Computed values

| compound | space group | system | method | remark | result | measured |
|---|---|---|---|---|---|---|
| PdLi2S2 | Cmc21 | - | GGA-PBEsol | doubtful | polycrystalline longitudinal elastic wave velocity vl 4.144 km s⁻¹; transverse sound velocity vt of the polycrystalline aggregate 1.955 km s⁻¹; elastic Debye temperature θD 261.1 K | - |
| Fe3Al | Fm-3m | - | HSE | - | DOS within ~0.2 eV of EF 0.602 states/eV per atom; electron spin polarization in an energy window around EF -62.26 % | - |
| L12 Pd3Fe | - | uniaxial [110] strain of -0.8% | GGA-PBEsol | - | net magnetization 1.08 μB per atom | unstrained Pd3Fe (Cu3Au type, Pm-3m): saturation moment per atom 1.09 μB (0 K, ordered state) |
| ordered Hf0.5Zr0.25Ti0.25O2 | Pm | uniaxial [001] strain of +1% | GGA-PBEsol | - | hole conductivity effective mass (directional harmonic mean) 2.724 mₑ; strain energy 0.224 meV per atom; stress along the uniaxial loading direction (positive for tension) 0.421 GPa | - |
| Mn2FeCoO4 | I-4 | - | BEEF-vdW | not the ground state | DOS within ~0.2 eV of EF 0.805 states/eV per atom; electron spin polarization in an energy window around EF -9.23 %; largest on-site spin moment 4.071 μB | - |
| AlCuRuZr | F-43m | - | GGA-PBEsol | - | lowest Γ-point phonon frequency excluding acoustic modes (imaginary reported as negative) 134.3 cm-1 | - |
| AlBiB2O6 | C2 | shear strain of +1.12% between the [100] and [010] directions | PBE0@PBE | - | calculated Eg 6.35 eV | - |
| HfNF | R-3m | - | GGA-PBEsol | - | C13 135.9 GPa; C33 230.4 GPa; C44 99.04 GPa; νH 0.344; polycrystalline longitudinal elastic wave velocity vl 5.222 km s⁻¹; transverse sound velocity vt of the polycrystalline aggregate 2.545 km s⁻¹ | - |
| cinnabar (HgS) | - | - | vdW-DF-cx | - | volume per atom 22.1 Å³/atom | volume 23.55 Å³/atom (diffraction) |
| WCl6 | R-3 | - | GLLB-SC | doubtful | effective mass of electrons 1.63 mₑ | - |
| Mn3Si2Te6 | P-31c | at 4.5 GPa | GGA-PBEsol | not the ground state | DOS within ~0.4 eV of EF 0.609 states/eV per atom; electron spin polarization in an energy window around EF -13.70 %; largest on-site spin moment 3.252 μB | Mn3Si2Te6 (P-31c) at ambient pressure: ordered moment 4.2 μB (single crystal, for Mn, 4 K, single-crystal neutron diffraction) |
| Ge6SSeTe4 | Cm | - | MACE-MPA-0 (machine-learned potential) | - | lowest Γ-point phonon frequency excluding acoustic modes (imaginary reported as negative) 24.53 cm-1 | - |
| Al2Na2As3 | P21/c | +1.2% equibiaxial strain in (010) | PET-MAD-S 1.6 (machine-learned potential) | - | strain energy 1.530 meV per atom; mean biaxial stress (tension positive) 0.886 GPa | - |
| CH7N7O4 | Pc | P = 4 GPa | HSE06+D3(BJ) | doubtful | hole conductivity effective mass (directional harmonic mean) 4.668 mₑ | - |
| ordered In0.6Al0.4Sb | R3m | - | HSE | - | calculated minimum vertical band gap 0.875 eV; median photon energy hν for optical transitions 3.730 eV | - |
| GaAgTe2 | P-4m2 | - | mBJ | - | median photon energy hν for optical transitions 4.178 eV | - |